When LaScIr in P4/nmm, #129 is calculated with r2SCAN, the field gradient Vzz (La) is 13.4 ×10²¹ V/m², the field gradient's asymmetry (La) is 0.00, the quadrupole coupling size (La) is 66.7 MHz, the highest NQR line (La) is 14.3 MHz, the field gradient Vzz (Sc) is 1.50 ×10²¹ V/m² and the field gradient's asymmetry (Sc) is 0.00.
We ran r2SCAN on La<sub>8</sub>Al in I4/mmm, #139 and found that its bulk modulus is 28 GPa.
We ran r2SCAN on Cr<sub>3</sub>P<sub>2</sub> in Pnma, #62 and found that its mean Bader basin volume (Cr) is 10.8 Å³ and its mean Bader basin volume (P) is 18.3 Å³.
When MnPd<sub>5</sub>In<sub>4</sub> in P4/mmm, #123 is calculated with r2SCAN, the nearest neighbours (Mn–Pd) is 2.73 Å and the nearest neighbours (Pd–In) is 2.80 Å.
We ran r2SCAN on MgIr<sub>4</sub>Zn<sub>2</sub>Ge in P4/mmm, #123 and found that its absorption of a small sphere in water (400 to 700 nm) is 16 μm²/μm³ and its absorption of a small sphere in water (700 to 1350 nm) is 8.9 μm²/μm³.
We ran r2SCAN+rVV10 on Y<sub>4</sub>GaSbTe<sub>2</sub> in P2/m, #10 and found that its states at the Fermi level is 0.25 per eV per atom.
When MoTe2 in P-6m2 is calculated with GW (G0W0 from r2SCAN), the calculated least direct gap is 1.40 eV, the quasiparticle weight at valence top is 0.72, the quasiparticle weight at conduction bottom is 0.74, the calculated band gap with spin-orbit coupling is 1.23 eV and the calculated least direct gap with spin-orbit coupling is 1.26 eV. Measurements on MoTe2 (P63/mmc) find a smallest direct gap of 1.06 eV (spectroscopic ellipsometry). Measurements on MoTe2 (phase not stated) find a band gap of 1.0 eV (layer-type structure).
When Sc<sub>2</sub>FeSnC in P4/mmm, #123 is calculated with r2SCAN, the electrons per atom (filled shells, Sc 3d) is 1.9, the band centre from the Fermi level (filled shells, Sc 3d) is -2.55 eV, the electrons per atom (filled shells, Fe 3d) is 6.6, the band centre from the Fermi level (filled shells, Fe 3d) is -2.90 eV, the electrons per atom (filled shells, Sn 5s) is 1.4 and the band centre from the Fermi level (filled shells, Sn 5s) is -8.09 eV.
When Sr<sub>8</sub>Mg in I4/mmm, #139 is calculated with r2SCAN, the resistivity times mean free path along worst axis is 45.0 ×10⁻¹⁶ Ω m².
We ran r2SCAN on Ti3In3Al2 in P-62m and found that its electrons per atom (filled shells, Ti 3d) is 3.0, its band centre from the Fermi level (filled shells, Ti 3d) is -1.52 eV, its electrons per atom (filled shells, In 5s) is 1.0, its band centre from the Fermi level (filled shells, In 5s) is -6.25 eV, its electrons per atom (filled shells, In 5p) is 2.2 and its band centre from the Fermi level (filled shells, In 5p) is -3.45 eV.
When C<sub>14</sub>H<sub>17</sub>N<sub>3</sub>O<sub>5</sub> in P-1, #2 is calculated with r2SCAN+rVV10 shifted to the HSE06 gap, the onset of direct absorption at 1 per μm is 3.93 eV, the calculated onset above band gap is 0.08 eV, the onset of direct absorption at 10 per μm is 4.29 eV, the direct absorption at 589 nm is 0.00 per μm and the efficiency of an ideal solar cell 0.5 μm thick by direct absorption is 0.1 %.
When Y2ScCu6 in P6/mmm is calculated with r2SCAN, the wavelength (dip in reflectance) is 480 nm and the reflectance (dip in reflectance) is 40 %.
We ran r2SCAN on ScFePt<sub>2</sub> in P4/mmm, #123 and found that its interband ε2 (3 eV) is 21 and its interband ε2 (5 eV) is 9.6.
We ran r2SCAN on Zr<sub>3</sub>Fe<sub>8</sub>Ge in R3m, #160 and found that its states at the Fermi level per eV per atom of its element (Zr 4d) is 0.29, its states at the Fermi level per eV per atom of its element (Fe 3d) is 0.32, its states at the Fermi level per eV per atom of its element (Ge 4s) is 0.020 and its states at the Fermi level per eV per atom of its element (Ge 4p) is 0.24.
We ran r2SCAN on Ag2UV2Se6 in C2/m and found that its energy above hull is 6 meV/atom, its cohesive energy is 4.16 eV/atom, its density is 6.72 g/cm³ and its formation energy with spin-orbit coupling is -0.920 eV/atom.
When CsNaAgF<sub>6</sub> in C2, #5 is calculated with r2SCAN, the distance to the next valence band of its spin is 1.14 eV and the distance to the valence top of the other spin is 0.98 eV.
We ran r2SCAN on Pd12PtCu3 in P4/mmm and found that its volume is 14.4 Å³/atom.
When NaTbP<sub>4</sub>O<sub>12</sub> in P2<sub>1</sub>/c, #14 is calculated with r2SCAN, the field gradient Vzz (Na) is 0.74 ×10²¹ V/m², the field gradient's asymmetry (Na) is 0.78, the quadrupole coupling size (Na) is 1.85 MHz and the highest NQR line (Na) is 1.02 MHz.
We ran r2SCAN on Li<sub>2</sub>ScIO<sub>6</sub> in R3, #146 and found that its electrons per atom (filled shells, Sc 3d) is 1.2, its band centre from the valence band top (filled shells, Sc 3d) is -2.74 eV, its electrons per atom (filled shells, I 5p) is 1.4, its band centre from the valence band top (filled shells, I 5p) is -5.89 eV, its electrons per atom (filled shells, O 2p) is 5.0 and its band centre from the valence band top (filled shells, O 2p) is -2.01 eV.
We ran r2SCAN on the 193Ir Mössbauer spectrum of IrPt2Sn4 in R-3m and found that its isomer shift against Ir metal (Ir) is -0.39 mm/s.
When Pb2ZrTiO6 in Cm is calculated with r2SCAN, the field gradient Vzz (Zr) is 5.28 ×10²¹ V/m², the field gradient's asymmetry (Zr) is 0.28, the quadrupole coupling size (Zr) is 22.5 MHz, the highest NQR line (Zr) is 6.64 MHz, the field gradient Vzz (Ti) is 5.11 ×10²¹ V/m² and the field gradient's asymmetry (Ti) is 0.90.
When RhSb<sub>2</sub>O<sub>6</sub> in P4<sub>2</sub>/mnm, #136 is calculated with r2SCAN, the mean Bader charge (Rh) is 1.39 e, the mean Bader charge (Sb) is 2.83 e and the mean Bader charge (O) is -1.17 e.
We ran HSE06 on Ba<sub>6</sub>TeSe<sub>4</sub> in Cmcm, #63 and found that its calculated band gap is 0.00 eV.
We ran r2SCAN on Au12Zn6In in R-3 and found that its electrons per atom (filled shells, Au 5d) is 9.8, its band centre from the Fermi level (filled shells, Au 5d) is -4.85 eV, its electrons per atom (filled shells, Zn 3d) is 10, its band centre from the Fermi level (filled shells, Zn 3d) is -7.81 eV, its electrons per atom (filled shells, In 5s) is 1.4 and its band centre from the Fermi level (filled shells, In 5s) is -6.06 eV.